DFT results

(001)-oriented LiCoAs surface in P4/nmm, no. 129, 12.1 Å film; PBEsol; calculated E_g: 0.00 eV
(101)-oriented tetragonal tungsten disilicide surface, 14.9 Å film; LDA; calculated E_g: 0.00 eV; vs lab value: WSi2 (hexagonal, P6222): band gap 0.4 eV (film, resistivity vs temperature)
(11-20)-oriented CdZnSeTe surface in R3m, no. 160, 10.9 Å film; PBE; calculated E_g: 1.30 eV
InAl2GaAs3Sb in Cm, no. 8; r2SCAN; calculated E_g: 0.97 eV
Li3Ag in P6_3/mmc, no. 194; WC; calculated E_g: 0.00 eV
In3Ga2As4Sb in Imm2; PBE+D3(BJ); calculated E_g: 0.00 eV
Te8S in C2, no. 5; PBEsol; calculated E_g: 0.16 eV
Nb2O5 in Cm; PBE; calculated E_g: 2.52 eV; vs lab value: Nb2O5 (phase not stated): band gap 3.4 eV (approximate)
(001)-oriented Ta2CrSi6 surface in C222, no. 21, 19.4 Å film; PBE (remark: doubtful); calculated E_g: 0.00 eV
(110)-oriented RbKBrI surface in P4/mmm, no. 123, 10.6 Å film; HSE03; calculated E_g: 4.78 eV
rock-salt lithium iodide; HSE06@PBE; calculated E_g: 5.19 eV; vs lab value: band gap 5.9 eV
(11-20)-oriented CdZnSe2 surface in P3m1, no. 156, 6.2 Å film; PBEsol; calculated E_g: 1.94 eV; vs lab value: bulk CdZnSe2 (alloy, F-43m): band gap 2.1 eV (experimental value quoted from Adachi's 2009 compilation)
Hf2TiSiO8 in I-4m2, no. 119; PBEsol; calculated E_g: 3.78 eV
hexagonal LaH3O3 in P63/m; HSE06@PBE; calculated E_g: 5.62 eV
(100)-oriented Ga2Al3P2As3 surface in Imm2, no. 44, 7.9 Å film; HSEsol; calculated E_g: 1.73 eV
AlScGaN3 in I4mm; vdW-DF; calculated E_g: 0.90 eV